DFT results

compound, symmetry, system, method, remark, net magnetization [μB/atom], experiment
AuNi9In2, Cmmm, under 6 GPa, optB88-vdW, -, 0.2, -
FeNi2O3, P-3m1, -, PBE, not the ground state, 1.3, -
TlMnLaMoO6, F-43m, on the lattice of TlMgLaMoO6, AM05, -, 0.4, -
LiCuCrF6, P4_2nm, -, PBE+U, -, 0.2, -
KBiRu2O6, Imm2, "-4.5% uniaxial strain along [001], other dimensions held", r²SCAN, -, 0.4, -
HfCrN2, P-6m2, -, PBEsol, -, 0.4, -
FeCoPtNi, Pmmm, -2% uniaxial deformation along [010], PBE, -, 1.4, "unstrained Fe0.25Co0.25Ni0.25Pt0.25 (alloy, Fm-3m): saturation moment per atom = 1.464 μB (magnetization isotherm at 50 K)"
SbVTe4, -, sheet, LDA, -, 0.1, -
VTaSe4, P-6m2, -, LDA (VWN), -, 0.1, -
Fe2Pt3PdNi2, Pmm2, -, PBEsol, -, 1.1, -
siderite (FeCO3), R-3c, +1.5% uniaxial strain along [1-100], r²SCAN, -, 0.8, -
Fe3C, Pnma, +0.75% biaxial strain in the (100) plane, LDA, -, 1.4, "unstrained Fe3C (cementite, Pnma): saturation moment per atom = 1.2 μB (291 K, average per Fe atom at 18 C)"
Tl4CuCrF8, P4/mmm, -, PBE+U, -, 0.3, -
Sr2RuSnO6, P4/mcc, -, LDA, -, 0.1, -
Fe2ZrO5, Cmcm, -, PBE+U, -, 0.0, -
Hf3MoSi4, Pm, -, SCAN, -, 0.1, -
VWO5, Pmn21, -, LAK, -, 0.1, -
chromium(II) iodide (CrI2), P2_1, (010) in-plane biaxial strain of +4.5%, SCAN, -, 0.0, -
MnCoPtNi, Pmmm, +3% biaxial strain in the (001) plane, LDA, -, 1.1, -
K2MgCrF6, I4/mmm, under 10 GPa, PBE0, -, 0.4, -
Ni9Cd3O16, C2, -, PBE+U, -, 0.4, -
CaMnO3, Pnma, spins alternating (001) planes, r²SCAN, -, 0.0, -
InCrO3, R3c, -, PBE+U, -, 0.6, -
Mn5Cr6VO16, P1, -, r²SCAN, -, 0.2, -